Computed values

Crystal; Symmetry; Case; experiment; Method; Remark; Result
AgPbBr3; Pm; +2.4% biaxial strain in the (001) plane; -; r2SCAN; -; calculated band gap 2.68 eV
Cd2Ge2AsP3; C2; [100] axis strained uniaxially by +2%; -; PBEsol; without LO-TO splitting; top optical phonon 361 cm⁻¹
Sr2ZrPbO6; P21/c; -; -; PBEsol; -; mean electron mass 0.48 electron masses
Mg4Au4GaHg3; P-43m; -; -; HSE06; -; calculated band gap 0.00 eV
Ba2LaNbO6; C2/m; [100] axis strained uniaxially by -2%; -; PBEsol; without LO-TO splitting; top optical phonon 756 cm⁻¹
PdInSb; P3m1; -; -; OFR2; -; energy of formation -0.25 eV per atom
Zn2Sn2S3Se; Cm; -; -; r2SCAN; -; "lowest optical phonon at the zone centre (negative if imaginary) 37.33 cm⁻¹; mean electronic relative permittivity 7.546; long-wavelength refractive index (mean over directions) 2.747"
TiCu2Pt; P4mm; -; -; PBEsol; -; elastic Debye temperature 322.0 K
ZnAu; R-3m; 1 + 1 superlattice; ZnAu (Pm-3m): volume 16.23 Å³/atom (diffraction); r2SCAN; -; volume 15.9 Å³ per atom
SiC; P42/mnm; -; "SiC (4H, P63mc): thermal conductivity 345 W/(m K) (single crystal, along c, 300 K, semi-insulating); SiC (6H, P63mc): thermal conductivity 5 W/(cm K) (300 K), thermal conductivity 4.9 W/(cm K), or 490 W/(m K) (single crystal, in the basal plane, 300 K, n-type, N impurity 1e17 per cm3, longitudinal heat flow)"; r2SCAN; -; "lowest optical phonon at the zone centre (negative if imaginary) 156.3 cm⁻¹; mean lattice thermal conductivity at 300 K 427.4 W/(m K); lattice thermal conductivity across the c axis at 300 K 363.8 W/(m K); lattice thermal conductivity along the c axis at 300 K 554.5 W/(m K); mean lattice thermal conductivity at 300 K with a single isotope of each element 466.3 W/(m K)"
CaBaSe2; R-3m; -; -; PET-OMat-S+D3(BJ) (machine-learned potential); -; "mean lattice thermal conductivity at 300 K 4.672 W/(m K); lattice thermal conductivity across the c axis at 300 K 4.633 W/(m K); lattice thermal conductivity along the c axis at 300 K 4.749 W/(m K); mean lattice thermal conductivity at 300 K with a single isotope of each element 4.820 W/(m K)"
LaAgOS; P4/nmm; -; -; evGW@r2SCAN; -; calculated band gap 2.74 eV
ScClIBr; C2; -; -; DD-RSH-CAM; -; calculated band gap 5.01 eV
Cd6SeTe5; R3; -; -; r2SCAN; doubtful; "mean electronic relative permittivity 7.219; long-wavelength refractive index (mean over directions) 2.687"
Ba2TeO; P4/mmm; -; -; PBEsol; doubtful: the cell and its end members may not have kept one structure; energy of mixing from BaO and BaTe in the Fm-3m structure 532.7 meV/atom
Zn2Co2N; P4/mmm; -; -; PBEsol; -; "density of states within about 0.4 eV of the Fermi level 0.652 states/eV per atom; spin polarisation near the Fermi level -7.07 %; highest zone-centre vibration of the computed cell 660.3 cm⁻¹; largest spin moment on one atom 0.561 μB"
InSnCu4; F-43m; -; -; r2SCAN; -; "lattice constant a 7.116 Å; mean distance from the Sn site to its 16 nearest neighbours 2.983 Å"
Fe6Co4NiPt; C2/m; -; -; PBEsol+SOC; -; "density of states within about 0.4 eV of the Fermi level 1.004 states/eV per atom; largest spin moment on one atom 2.707 μB; largest orbital moment on one atom, in size 0.069 μB"
FrBiCl6; R-3; -; -; PBEsol; -; "elastic constant C33 23.04 GPa; elastic constant C44 1.81 GPa; Poisson's ratio (Hill average) 0.336; longitudinal speed of sound in a polycrystal 1.688 km/s; transverse speed of sound in a polycrystal 0.838 km/s; elastic Debye temperature 88.67 K"
GaAl5N3P3; P3m1; -; -; PET-OMat-S (machine-learned potential); -; "elastic constant C44 53.10 GPa; Poisson's ratio (Hill average) 0.276; Vickers hardness (empirical estimate) 8.817 GPa; longitudinal speed of sound in a polycrystal 7.817 km/s; transverse speed of sound in a polycrystal 4.351 km/s; elastic Debye temperature 581.9 K"
MgPtSi; P4/nmm; -; -; r2SCAN; -; energy of formation -0.55 eV per atom
RuRh4Ti5; P4/mmm; -; -; HSEsol; -; calculated band gap 0.00 eV
CsAlS2; Ama2; -; -; PBEsol; -; calculated band gap 3.32 eV
ScRh2PtB; P4/mmm; -; -; r2SCAN; -; lowest optical phonon at the zone centre (negative if imaginary) 84.62 cm⁻¹